Calculations on AuBa₂Sb (Fm-3m, no. 225) with DFT (r2SCAN) yield an atomic volume of 35.3 Å³ per atom.

Calculations on NiMnAs₂ (P-3m1, no. 164) with DFT (r2SCAN) yield a modulus of rigidity (G) of 50 GPa and a modulus of elasticity in tension of 126 GPa.

With DFT (r2SCAN), we obtain for Rh₃RuFe₄ (Im-3m, no. 229) an energetic preference for ferromagnetism over the lowest-lying alternative ordering of 47 meV per magnetic atom.

With an independent-particle absorption spectrum (r2SCAN+rVV10, shifted to HSE06's gap), we obtain for VTaH₂Se₄ (P-6m2, no. 187) (gap: HSE06, wavelength: 589, thickness: 500) a calculated absorption onset relative to the band gap of 1.01 eV, a variation of the optical absorption onset with polarisation of 0.20 eV, an absorption coefficient at 589 nm of 0.00 per μm, a theoretical maximum solar cell efficiency for a film 500 nm thick of 7.4 %, a RI at 589 nm of 3.91 and a birefringence Δn at 589 nm of 0.727.

With DFT (r2SCAN), we obtain for Al₂BaSb₂O₇ (R32, no. 155) a formation energy from the elements of -2.55 eV per atom.

With r2SCAN+rVV10, we obtain for BaNbO(IO3)5 (Cc) an atomic volume of 15.2 Å³ per atom. Measurements on BaNbO(IO3)5 (Cc) find a volume of 15.60 Å³/atom (293 K, diffraction).

With DFT-PBE, we obtain for PtPdNi₂ (I4/mmm, no. 139) an atomic volume of 13.3 Å³ per atom.

With DFT (r2SCAN), we obtain for Pt₃Hf₂Sc₃ (P6₃/mcm, no. 193) a formation energy from the elements of -1.02 eV per atom.

Calculations on SnCeLi (P6₃mc, no. 186) with DFT (r2SCAN) yield a magnetic moment per atom of 0.00 μB per atom.

Calculations on MnCrNbO6 (P312) with hybrid DFT (HSE06) yield a calculated bandgap of 2.05 eV.

With hybrid DFT (HSE06), we obtain for BiCaBr₂ (P-3m1, no. 164) a calculated Eg (direct) of 0.73 eV.

Calculations on LuLiSe₂ (R-3m, no. 166) with DFT (r2SCAN) yield a magnetic moment per atom of 0.00 μB per atom.